| Compound | Symmetry | System | Theory | Result | measured |
|---|---|---|---|---|---|
| Hg<sub>5</sub>CdS<sub>6</sub> | Cm | - | hybrid DFT (HSE06) | E<sub>f</sub> -0.33 eV/atom | - |
| Ga<sub>4</sub>Te<sub>3</sub>Se<sub>3</sub> | P1 | - | r2SCAN+rVV10 | calculated lowest direct bandgap 1.56 eV | - |
| KNa<sub>3</sub>InGa<sub>3</sub>BiSb<sub>15</sub> | Pm | - | r2SCAN's bands fitted to HSE06's (with spin-orbit coupling) | E<sub>g</sub> of the adopted band structure in HSE06 with spin-orbit interaction 0.51 eV | - |
| Sr<sub>7</sub>CaTa<sub>6</sub>V<sub>2</sub>O<sub>24</sub> | R32 | wavelength: 555, thickness: 200 | r2SCAN, for the best-conducting or the mean polarisation | ħω_p of the lowest plasmon (most conductive polarisation or polarisation average) 0.71 eV | - |
| Hg<sub>3</sub>In<sub>2</sub> | I-43d | - | r2SCAN, from the optical spectrum | free-carrier plasma frequency ω<sub>p</sub> 3.92 eV | - |
| BaGe<sub>2</sub>As<sub>2</sub> | P4<sub>2</sub>mc | temperature: 300, bands: hse06, carriers: holes, doping: 19 | AMSET without the carriers' screening of phonons (r2SCAN's bands fitted to HSE06's, with spin-orbit coupling) | hole mobility at 300 K (AMSET) 138 cm2/V·s; AMSET hole mobility along the second-best axis at 300 K 141 cm2/V·s; relative contribution of polar optical phonons to hole scattering in the pure crystal at 300 K 100 %; inverse hole lifetime due to polar phonons in the impurity-free crystal at 300 K 43.9 per ps; AMSET-calculated mobility at 300 K for a hole concentration of 10¹⁹ cm⁻³ 107 cm2/V·s; electrical conductivity σ computed with AMSET for 10¹⁹ cm⁻³ hole doping at 300 K 172 S/cm | - |
| AlSnF5 | P212121 | - | HSE06, on the structure from r2SCAN | high-frequency dielectric constant (HSE06) 2.49 | - |
| palladium disulfide | R-3m | - | HSE06+D3 | volume 18.4 Å^3/atom | PdS2 (Pbca): volume 18.99 Å³/atom (diffraction) |
| KBaBi | P63/mmc | (0001) surface | DFT (r2SCAN) | E<sub>vac</sub> − E<sub>VBM</sub> 2.80 eV | - |
| oxygen difluoride(103) surface | Imm2 | - | r2SCAN+rVV10 | γ<sub>surf</sub> 0.10 J/m² | - |
| KMgBO<sub>3</sub> | P2<sub>1</sub>3 | temperature: 300 | r2SCAN+rVV10 | phonon thermal conductivity κ<sub>ph</sub> in the direction where it is highest, from the Boltzmann equation with r2SCAN at 300 K 2.65 W/(m K); isotropic average of the lattice thermal conductivity tensor at 300 K without isotopic disorder (phonon Boltzmann equation, r2SCAN meta-GGA) 2.66 W/(m K); proportion of heat-carrying phonon scattering due to four-phonon interactions in an r2SCAN BTE calculation at 300 K 11.0 %; phonon mean free path at 50% cumulative lattice thermal conductivity at 300 K (BTE, r2SCAN) 16.1 nm; r2SCAN-BTE κ<sub>l</sub> ∥ a at 300 K 2.65 W/(m K); b-axis κ<sub>l</sub> at T = 300 K obtained by solving the BTE with the r²SCAN functional 2.65 W/(m K) | - |
| NiCuAl<sub>2</sub> | P4/mmm | - | DFT (PBEsol) | E<sub>f</sub> -0.46 eV/atom | - |
| lutetium lithium fluoride | I4<sub>1</sub>/a | - | DFT (r2SCAN) | total magnetic moment per atom 0.00 μB/atom | - |
| Ca<sub>3</sub>LaTaV<sub>2</sub>WO<sub>12</sub> | P2<sub>1</sub> | - | r2SCAN+U | mass density 6.34 g cm⁻³; energy relative to competing phases 33 meV per atom | - |
| CsCu<sub>2</sub>Br<sub>3</sub> | Cmcm | - | hybrid DFT (HSE06) | calculated electronic band gap 3.09 eV | optical gap 3.89 eV (powder, photoluminescence excitation peak at room temperature) |
| Na2AgPS4 | P21 | (100) surface | learned potential, on a structure that it relaxed and DFT didn't | H<sub>2</sub>O adsorption energy from a machine learning potential (structure relaxed with that potential, not DFT) -0.77 eV | - |